compound; space group; case; theory; result; expt.
BeZnSeTe; Pmm2, #25; -; GW (G0W0 from PBE); calculated direct gap Eg,dir 2.311 eV; -
Pb3C2Ge; P3m1, #156; at 3 GPa; MACE-MPA-0 (machine-learned potential); V/N 22 Å3/atom; -
ordered Ga0.25Al0.75N; P-43m, #215; +2% biaxial strain in the (001) plane; DFT-PBE; calculated direct gap Eg,dir 3.064 eV; Ga0.25Al0.75N (alloy, wurtzite, P63mc): band gap 5.25 eV (film, 300 K, deep-UV photoluminescence)
ZnSnN2 (zinc tin nitride); P3m1, #156; -; DFT-HSE06; calculated bandgap energy 0.0 eV; -